First-principles data

With DFT (PBEsol), we obtain for Cd2 La1 Zn3 (P6/mmm) (at the lattice parameters of Mg₂LaZn₃) a resistivity at 300 K of 92.2 μΩ cm. With r2SCAN meta-GGA, we obtain for InS (Pnnm) a volume of 24.8 Å³ per atom. Experiment gives it a volume of 23.29 Å³/atom (diffraction). Calculations on Ge1 O1 Ti2 (R3m) with HSE12 (remark: without LO-TO splitting) yield a top optical phonon of 500 cm⁻¹. With r2SCAN meta-GGA, we obtain for Ru3 Ti1 (Pm-3m) (at the lattice parameters of TiCo₃) (remark: without LO-TO splitting) a top optical phonon of 359 cm⁻¹. Calculations on C1 Hf3 N3 Ta1 (P3m1) with r2SCAN meta-GGA yield a density of states within about 0.2 eV of the Fermi level of 0.234 states/eV per atom. With r2SCAN meta-GGA, we obtain for Heusler Co₂MnGa a lattice constant a of 5.677 Å, a density of 8.803 g/cm³ and a mean distance to the nearest neighbour of 2.458 Å. When Co2MnGa (Fm-3m) is measured, a = 5.764 Å (X-ray diffraction). Calculations on MgLa2 (C2/c) with HISS+SOC yield a density of states within about 0.2 eV of the Fermi level of 0.865 states/eV per atom. With r2SCAN meta-GGA, we obtain for Cd3MgS2Se2 (P3m1) a volume of 26.5 Å³ per atom. Calculations on B1 C1 Cs1 (P-6m2) with DFT (PBEsol) yield a volume of 14.6 Å³ per atom. Calculations on Ag1 Cu1 Ti1 (P6₃/mmc) with LDA (VWN) (remark: doubtful: it includes the strain energy of another functional's geometry) yield an energy of mixing from TiCu2 and TiAg2 in the P6/mmm structure of 22.44 meV/atom. With HSE06 hybrid DFT, we obtain for Cu3 Ni1 (Pm-3m) an energy of formation of 0.07 eV per atom. Calculations on As1 V3 (Pm-3n) (at the lattice parameters of V₃P) with HSE06 hybrid DFT (remark: without LO-TO splitting) yield a top optical phonon of 343 cm⁻¹.